compound  space group  system  functional  result  experimental value
CaAl2As2  R-3m  +3.6% shear strain between [1-100] and [11-20]  CAM-B3LYP  calculated smallest direct gap 4.058 eV  -
triclinic HfTiMo2O10  P-1, no. 2  +2.4% [001] uniaxial strain  r2SCAN  calculated smallest direct gap 2.602 eV  -
Sr6TeS4Se  C2/m  at 1 GPa  HSE06  calculated smallest direct gap 3.298 eV; hole mass (harmonic mean over directions) 0.505 m_e  -
orthorhombic InGa3PAs3  Pmm2, no. 25  -  vdW-DF-C09  calculated smallest direct gap 0.227 eV  -
orthorhombic CdSnO2  Pmm2, no. 25  -  HSE06+D3(BJ)  calculated smallest direct gap 1.204 eV  -
LiNbO3-type ZnTiO3  R3c  -  HSE06  calculated smallest direct gap 4.649 eV  ZnTiO3 (R-3): band gap = 3.1 eV
monoclinic Ga2Si2O7  C2/m, no. 12  -  HSE06  calculated smallest direct gap 5.693 eV  -
alpha-KrF2  I4/mmm  at 4 GPa  HSE06+D3  calculated smallest direct gap 5.355 eV  -
trigonal RbLiMoO4  P31c, no. 159  -0.5% isotropic strain within the (0001) plane  PBEsol  calculated smallest direct gap 4.607 eV  -
rhombohedral Sn3PtS7Te  R3m, no. 160  -  PBEsol  calculated smallest direct gap 0.310 eV  -
rhombohedral Fr3Na2AgSbP  R3m, no. 160  -  AK13  calculated smallest direct gap 2.538 eV  -
ZrS3  P21/m  -  HSE06+D3  calculated smallest direct gap 2.037 eV; hole mass (harmonic mean over directions) 0.707 m_e  smallest direct gap = 2.57 eV (ZrSe3 type, single crystal, E perpendicular to b, optical absorption), hole mass = 0.49 m_e (along a, nano-ARPES)
Sr3HfSnO7  I4mm  -  revTPSS  calculated smallest direct gap 3.604 eV  -
tetragonal KBe4As3  P4/mmm, no. 123  -  HSE06  calculated smallest direct gap 1.545 eV  -
In6P3AsSb2  P3m1  +2% uniaxial strain along [0001], other dimensions held  M06-HF  calculated smallest direct gap 4.037 eV  -
rhombohedral Sn3AsO4F3  R3, no. 146  -  DSH  calculated smallest direct gap 5.946 eV  -
tetragonal Y2SO6  I-42m, no. 121  -  AM05  calculated smallest direct gap 5.385 eV  -
triclinic C16H14IN3S2  P1, no. 1  -  r2SCAN+rVV10  calculated smallest direct gap 3.091 eV  -
Ge  P43212  +3% biaxial strain in the (100) plane, other dimensions held  TASK  calculated smallest direct gap 0.793 eV  -
monoclinic CaAl2SiO6  Cc, no. 9  -  HSE06  calculated smallest direct gap 6.726 eV  -
CsHgN3O6  R3  -  SCAN0  calculated smallest direct gap 4.590 eV  -
CsKPdSi2  P3m1  on the lattice of CsRbPdSi2  r2SCAN  calculated smallest direct gap 0.644 eV  -
monoclinic Ta2O5  C2/m, no. 12  -  HSE06  calculated smallest direct gap 4.891 eV; hole mass (harmonic mean over directions) 1.246 m_e  Ta2O5 (Amm2): band gap = 4.0 eV (powder, diffuse reflectance)
rhombohedral KNaSr2Cl6  R3, no. 146  +1.5% [11-20] uniaxial strain  HSE06  calculated smallest direct gap 6.626 eV; energy relative to the unstrained cell 0.397 meV/atom; uniaxial stress, positive in tension 0.318 GPa  -